DFT results

At the mBEEF level, α-molybdenum monoboride (-4.5% strain along the [001] axis, no transverse cell relaxation) shows a calculated energy band gap of 0.00 eV. As measured, unstrained MoB (α, I41/amd) has a band gap of 0 eV (metallic, no gap).
At the WC level, CsBi4Te6 [C2/m] (+1% biaxial strain in the (100) plane) shows a calculated energy band gap of 0.42 eV. Experiment gives unstrained CsBi4Te6 (C2/m) a band gap of 0.1 eV (powder, 295 K, infrared diffuse reflectance).
According to HSE06, Sn2NbTe6 [#12] has a calculated energy band gap of 0.00 eV.
At the evGW@r2SCAN level, 4H-zinc sulfide [#186] shows a calculated energy band gap of 4.03 eV. As measured, it has a band gap of 3.85 eV (4H).
According to HSE06, In3Ag13 [#38] (under uniaxial strain of +1% in the [100] direction) has a calculated energy band gap of 0.00 eV.
At the evGW@r2SCAN level, Rb2TeO2F4 [#87] (under uniaxial strain of -0.75% in the [100] direction) shows a calculated energy band gap of 8.53 eV.
At the HSE06 level, wolframite-type manganese molybdate shows a calculated energy band gap of 1.68 eV.
At the r2SCAN+D4 level, AgCuAl2Se4 [Pmm2] shows a calculated energy band gap of 1.09 eV.
According to r2SCAN+SOC, NbMoPt6 [P4/mmm] has a calculated energy band gap of 0.00 eV.
At the HSE06 level, CaIn2GeO6 [R-3] (R-3 order with 40% unlike pairs) shows a calculated energy band gap of 3.94 eV.
At the mBEEF level, NbLu3O7 [#62] shows a calculated energy band gap of 3.23 eV. When NbLu3O7 (alloy, Fm-3m) is measured, the band gap is 3.8 eV (absorption edge in optical transmission).
According to DD-r2SCANH, Zn3Be2S3Te2 [#160] has a calculated energy band gap of 1.95 eV.